{"compound": "EuCr2SiB5", "space_group": "Imm2", "method": "GGA-PBE", "bulk modulus K [GPa]": 192}
{"compound": "rhombohedral SiC (carborundum)", "space_group": "R-3m", "method": "GGA-PBE", "volume [Å3/atom]": 10.8, "lab value": "SiC (R3m): volume 10.33 Å³/atom (diffraction)"}